crystal  symmetry  case  functional  remark  result  experiment
Sn3Ge2Si7  Pm  C substituting for Ge (next to 2 Si and 2 Sn), 1 in 4  DFT (LDA)  doubtful: it includes the strain energy of another functional's geometry  energy of substitution 1.68 eV  -
CaO₄W  I4₁/a  W-site Sc, 1/8 substitution  DFT-r2SCAN  -  total spin moment per cell 3 μ_B; max. atomic spin moment m_s 0.613 μ_B  -
CoCu  R3̄m  -  EAM (force field)  -  lowest q = 0 optical phonon frequency ν_opt (minus sign if imaginary) 81.36 cm-1  -
akimotoite (MgO₃Si)  R3̄  Si-site Mn, 1/8 substitution  DFT-r2SCAN  -  unit-cell edge length a 4.757 Å; c-axis lattice parameter 13.58 Å; ⟨d⟩ from the doped site to its 6 NNs 1.886 Å; relative change in mean atomic volume 1.242 %  -
Al₂Ti₃W₃  R32  (101̄0) face, film 8.2 angstroms in thickness  DFT-HSE06  -  average DOS within approximately ±0.2 eV of the Fermi level 0.591 states/eV per atom  -
SrCuGe  P-6m2  neutral Cu vacancy, 24-atom cell, from the pure elements  PET-OMat-S (machine-learned potential)  -  E_f 0.68 eV  -
GeNiPt₅Si₂  Amm2  -  r2SCAN+rVV10  -  calculated bandgap 0.00 eV  -
BaHf₂O₆Pb  Pmm2  O-site N (site 4 of 4), 16.7% N-doped  DFT-r2SCAN  -  total spin moment per cell 1 μ_B  -
V4NiGa  Cmmm  (100) surface, 9.8 Å film  DFT (LDA)  -  work function 4.78 eV  -
GaLa₂NiSi₂  Imm2  -  DFT-PBEsol  -  average DOS within approximately ±0.2 eV of the Fermi level 0.699 states/eV per atom; Voigt–Reuss–Hill shear modulus 45.33 GPa; Hill Young's modulus E_H 116.9 GPa; Poisson's ratio from the Hill-averaged bulk and shear moduli 0.289; polycrystalline P-wave velocity 4.985 km/s; S-wave velocity of the polycrystalline material 2.715 km/s  -
As₃Ga₂In₅Sb₄  Cm  -  DFT-HSE06  -  calculated occupied-unoccupied gap 0.027 eV  -
MgCu2  P63/mmc  -  PET-OMat-S (machine-learned potential)  -  mean atomic volume 14.4 Å3/atom  MgCu2 (Fd-3m): volume = 14.42 Å³/atom (diffraction)
Au₅CuSn₆  P3̄1m  (112̄0) face, film 11.2 angstroms in thickness  optB88-vdW  -  average DOS within approximately ±0.2 eV of the Fermi level 0.451 states/eV per atom  -
Co₂FeGa  Fm3̄m  Ga-site Ti, 1/8 substitution  r2SCAN+rVV10  doubtful  average DOS within approximately ±0.4 eV of the Fermi level 0.387 states/eV per atom; spin polarization ratio near the Fermi energy -3.84 %; total spin moment per cell 41.39 μ_B; max. atomic spin moment m_s 3.017 μ_B  -
wadsleyite (Mg₂O₄Si)  -  Si-site C, 1/8 substitution  DFT-HSE06  doubtful: a label or description may not fit the structure that was computed  ⟨d⟩ from the doped site to its 4 NNs 1.596 Å  -
HfNbSeSTe2  P1  -  HSE06+D3(BJ)  doubtful: it includes the strain energy of another functional's geometry  E_mix (ref. HfNbSe₂Te₂ and HfNbS₂Te₂, both Cm) 2.241 meV per atom  -
Co₂SiZn  P4/mmm  (110) face, film 11.4 angstroms in thickness  r2SCAN+rVV10  -  average DOS within approximately ±0.2 eV of the Fermi level 0.624 states/eV per atom  -
Se₈TaZr₃  -  neutral missing Zr atom (site 2 of 2) in a sheet, 36-atom host supercell, chemical potentials taken from the elemental phases  DFT-PBEsol  -  E_f 6.16 eV  -
Ge₂O₈SiSn  Cmmm  neutral missing Ge atom, 24-atom host supercell, chemical potentials taken from the elemental phases  rSCAN  doubtful: it includes the strain energy of another functional's geometry  E_f 11.66 eV  -
S₂Ti  I4/m  neutral missing Ti atom, S-rich environment, 36 atoms per supercell  DFT (LDA)  doubtful: it includes the strain energy of another functional's geometry  E_f 1.75 eV  -
Ag₂S₃Si  P2₁/c  S-site Sb (site 3 of 3), 1/12 substitution  vdW-DF2  -  total spin moment per cell 0.982 μ_B; max. atomic spin moment m_s 0.169 μ_B  -
monoclinic AsFeO₄  P2₁/c  (001) face, film 11.0 angstroms in thickness  DFT-PBEsol  not the ground state  VBM depth below vacuum 6.05 eV  -
Ca₂O₈Ti₃  C2/m  (110) face, film 10.4 angstroms in thickness  BEEF-vdW  -  electron affinity 3.31 eV  -
GeSi₂  P4̄m2  neutral missing Si atom (site 3 of 5), supercell of 48 atoms  DFT-r2SCAN  -  mean outward NN displacement Δr around the defect -0.116 Å; maximum change in position of a host atom 0.220 Å  -